With DFT-PBE, we obtain for Pb2HfNbO6 (P4mm) (at 9 GPa) a DOS at the Fermi level of 0.449 states/eV per atom and a relative enthalpy ΔH vs. the P4/mmm polymorph of 7.80 meV/atom. Calculations on CoPdAuIn (F-43m) (at 4 GPa) with r²SCAN+rVV10 yield a DOS at the Fermi level of 0.555 states/eV per atom, an average vF of 6.256 10⁵ m/s, an electron spin polarization in an energy window around EF of -46.41 % and a largest local spin magnetic moment μ_spin of 2.063 μ_B. With PBE+rVV10L, we obtain for fcc Cu (+3% uniaxial strain along [111]) a DOS at the Fermi level of 0.304 states/eV per atom, an average vF of 10.87 10⁵ m/s, a strain energy of 5.987 meV/atom and a uniaxial tensile stress (negative in compression) of 5.354 GPa. With DFT-r2SCAN, we obtain for Cu2CdSnSe4 (P-3m1) (at 5 GPa) (remark: doubtful) a DOS at the Fermi level of 0.526 states/eV per atom. Calculations on InMo (Pm-3m) with revPBE yield a DOS at the Fermi level of 1.055 states/eV per atom and an average vF of 4.528 10⁵ m/s. With DFT-PBE, we obtain for LaTiO3 (P3m1) a DOS at the Fermi level of 0.460 states/eV per atom, an electron spin polarization in an energy window around EF of 99.87 % and a largest local spin magnetic moment μ_spin of 0.751 μ_B. In experiments on LaTiO3 (orthorhombic perovskite, GdFeO3-type, Pnma), the ordered moment is 0.57 μB (for Ti, neutron powder diffraction). With rev-vdW-DF2, we obtain for Pb6PAs3 (R-3m) (remark: doubtful: the k-mesh, or the interpolation on it, may be too coarse) a DOS at the Fermi level of 0.179 states/eV per atom. Calculations on ZnSiPSb (R3m) with PBEsol+D3(BJ) yield a DOS at the Fermi level of 0.533 states/eV per atom and an average vF of 4.587 10⁵ m/s. Calculations on NiPt (P-6m2) (on the lattice of NiAg) with DFT (LDA) yield a DOS at the Fermi level of 1.957 states/eV per atom, an electron spin polarization in an energy window around EF of -77.87 % and a largest local spin magnetic moment μ_spin of 0.740 μ_B. Experimentally, unstrained Ni0.5Pt0.5 (alloy, Fm-3m) has an ordered moment of 0.28 μB (for Ni, magnetic diffuse neutron scattering). With DFT-PBEsol, we obtain for PtPdCo2Si4 (Pm) a DOS at the Fermi level of 0.241 states/eV per atom. With optB86b-vdW, we obtain for B1 CrN (remark: not the ground state) a DOS at the Fermi level of 1.596 states/eV per atom, an average vF of 1.902 10⁵ m/s, an electron spin polarization in an energy window around EF of 73.47 % and a largest local spin magnetic moment μ_spin of 2.208 μ_B. As measured, CrN (Fm-3m) has an ordered moment of 2.4 μB (for Cr, in the orthorhombic phase below the Néel point, by neutron diffraction). Calculations on VSe2 (P-3m1) (on the lattice of HfSe2) with DFT (LDA) yield a DOS at the Fermi level of 0.690 states/eV per atom, an average vF of 1.494 10⁵ m/s, an electron spin polarization in an energy window around EF of 78.97 % and a largest local spin magnetic moment μ_spin of 1.151 μ_B.